{"compound": "orthorhombic WMoAsP", "space_group": "Pmm2", "system": "+3% uniaxial strain along [010]", "method": "PET-OMat-S (machine-learned potential)", "energy difference ΔE with respect to the unstrained lattice [meV per atom]": 11.77, "stress along the uniaxial loading direction (positive for tension) [GPa]": 7.540}
{"compound": "rhombohedral SnGe4STe4", "space_group": "R3m", "system": "+2.4% biaxial strain in the (0001) plane", "method": "DFT-LDA", "calculated lowest direct bandgap [eV]": 0.566}
{"compound": "hexagonal TiSiC2", "space_group": "P6_3mc", "method": "DFT (PBE)", "E_f [eV/atom]": -0.14}
{"compound": "rhombohedral ordered AlAs0.5Sb0.5", "space_group": "R3m", "system": "-1.5% biaxial strain in the (0001) plane", "method": "DFT-LDA", "relative change in the (0001) interplanar spacing [%]": 0.844}
{"compound": "Bi2SeTe2", "system": "2D sheet", "method": "hybrid DFT (HSE06)", "calculated lowest direct bandgap [eV]": 1.781}
{"compound": "tetragonal ScGaAl2N4", "space_group": "P-42m", "system": "+1.6% biaxial strain in the (001) plane", "method": "PET-MAD-S 1.6 (machine-learned potential)", "energy difference ΔE with respect to the unstrained lattice [meV per atom]": 3.976, "average in-plane stress (tensile positive) [GPa]": 3.338}
{"compound": "orthorhombic ordered Sn0.25Si0.75C", "space_group": "Amm2", "system": "+4.5% uniaxial strain along [001], other dimensions held", "method": "PET-OMat-S (machine-learned potential)", "energy difference ΔE with respect to the unstrained lattice [meV per atom]": 23.10, "stress along the uniaxial loading direction (positive for tension) [GPa]": 13.67}
{"compound": "orthorhombic MnAg2Sn2", "space_group": "Imma", "method": "DFT (PBE)", "lattice parameter a [Å]": 4.549, "unit-cell parameter b [Å]": 4.567, "unit cell dimension c [Å]": 20.45}
{"compound": "rhombohedral YIn2AlO6", "space_group": "R3", "system": "+1.6% uniaxial strain along [0001], other dimensions held", "method": "SCAN", "mh* (harmonic average over directions) [mₑ]": 2.280, "energy difference ΔE with respect to the unstrained lattice [meV per atom]": 1.815, "stress along the uniaxial loading direction (positive for tension) [GPa]": 3.831}
{"compound": "hexagonal Y2InGaO6", "space_group": "P-6m2", "system": "+3% biaxial strain in the (0001) plane, other dimensions held", "method": "DFT (PBEsol)", "conduction-band effective mass [mₑ]": 0.36}
{"compound": "FeIrPdNi", "space_group": "Pmmm", "method": "MACE-MPA-0 (machine-learned potential)", "remark": "without LO-TO splitting", "ω_max(Γ) [cm-1]": 217}
{"compound": "tetragonal ordered Zr0.5Ti0.5O2", "space_group": "P4/mmm", "method": "DFT (r2SCAN)", "E_f [eV/atom]": -3.32, "observed": "ZrTiO4 (alloy, Pbcn): formation enthalpy = -2024 kJ/mol (298.15 K, oxide-melt solution calorimetry)"}
{"compound": "orthorhombic SnTe", "space_group": "Cmcm", "method": "rev-vdW-DF2", "volume [Å³ per atom]": 31.8, "observed": "SnTe (Fm-3m): volume = 31.11 Å³/atom (diffraction)"}
{"compound": "rocksalt LaAs", "system": "-3.6% biaxial strain in the (001) plane, other dimensions held", "method": "DFT (PBEsol)", "remark": "doubtful", "DOS near EF (about ±0.2 eV) [states/eV per atom]": 0.127}
{"compound": "cubic VN", "space_group": "F-43m", "method": "SevenNet-0 (machine-learned potential)", "volume [Å³ per atom]": 10.9, "observed": "VN (Fm-3m): volume = 8.79 Å³/atom (diffraction)"}
{"compound": "orthorhombic tridymite (SiO2)", "space_group": "C222_1", "system": "+0.8% uniaxial strain along [100]", "method": "BKS (force field)", "lowest zone-center optical phonon frequency (negative if imaginary) [cm-1]": 35.84}
{"compound": "1T-PtS2", "system": "on the lattice of PtSe2", "method": "DFT-LDA", "remark": "without LO-TO splitting", "ω_max(Γ) [cm-1]": 307, "observed": "PtS2 (P-3m1): highest zone-centre phonon = 343 cm⁻¹ (film, Raman)"}
{"compound": "tetragonal ordered Zn0.5Cd0.5O", "space_group": "P4/mmm", "method": "MACE-MPA-0 (machine-learned potential)", "remark": "without LO-TO splitting", "ω_max(Γ) [cm-1]": 452}
{"compound": "hexagonal CuFe", "space_group": "P-6m2", "system": "-3% biaxial strain in the (10-10) plane", "method": "EAM (force field)", "energy difference ΔE with respect to the unstrained lattice [meV per atom]": 12.85, "average in-plane stress (tensile positive) [GPa]": -5.946}
{"compound": "monoclinic Tl3AsSe2S", "space_group": "Cm", "system": "+1.6% uniaxial strain along [001]", "method": "DFT (PBE)", "conduction-band effective mass [mₑ]": 0.34}
{"compound": "cubic GaAlO3", "space_group": "Pm-3m", "method": "PW91", "DOS near EF (about ±0.2 eV) [states/eV per atom]": 0.423}
{"compound": "trigonal Mg3Zn3S5Se", "space_group": "P3m1", "method": "DFT (PBEsol)", "crystal density [g/cm³]": 4.130, "average nearest-neighbour interatomic distance [Å]": 2.554, "lattice parameter a [Å]": 3.640, "unit cell dimension c [Å]": 17.81, "avg. NN distance at the Zn site (6 neighbors) [Å]": 2.545}
{"compound": "m-HfO2", "method": "DFT (PBEsol)", "E_f [eV/atom]": -3.57, "observed": "formation enthalpy = -1144.7 kJ/mol (monoclinic, 298 K)"}
{"compound": "hexagonal WVN2", "space_group": "P6_3/mmc", "system": "+2.4% uniaxial strain along [11-20]", "method": "DFT (PBE)", "volume [Å³ per atom]": 9.6}
{"compound": "PbSb2O6", "space_group": "P-31m", "system": "+2.4% biaxial strain in the (10-10) plane", "method": "DFT (r2SCAN)", "calculated energy band gap [eV]": 2.66, "observed": "unstrained PbSb2O6 (P-31m): band gap = 3.54 eV (powder, UV-vis diffuse reflectance)"}
{"compound": "2H-CuGaO2", "space_group": "P63/mmc", "method": "GW (G0W0@PBE)", "calculated lowest direct bandgap [eV]": 2.878, "observed": "CuGaO2 (Pna21): band gap = 1.47 eV (powder, diffuse reflectance absorption edge)"}
{"compound": "trigonal MgAl2", "space_group": "P-3m1", "method": "DFT (PBEsol)", "remark": "without LO-TO splitting", "ω_max(Γ) [cm-1]": 282}
{"compound": "layered LiCoO2", "method": "DFT (PBE)", "lowest zone-center optical phonon frequency (negative if imaginary) [cm-1]": 223.7}
{"compound": "W4SSe6Te", "space_group": "Cm", "system": "-0.75% biaxial strain in the (100) plane", "method": "PET-OMat-S+D3(BJ) (machine-learned potential)", "volume [Å³ per atom]": 20.1}
{"compound": "hexagonal NbP", "space_group": "P-6m2", "method": "r2SCAN+SOC", "volume [Å³ per atom]": 16.0}
{"compound": "hexagonal WN2", "space_group": "P6_3/mmc", "method": "DFT (PBEsol)", "volume [Å³ per atom]": 9.5, "observed": "WN2 (R-3m): volume = 13.18 Å³/atom (diffraction)"}
{"compound": "AlB2P3", "space_group": "P-3m1", "method": "r2SCAN+D3(BJ)", "DOS near EF (about ±0.4 eV) [states/eV per atom]": 0.229}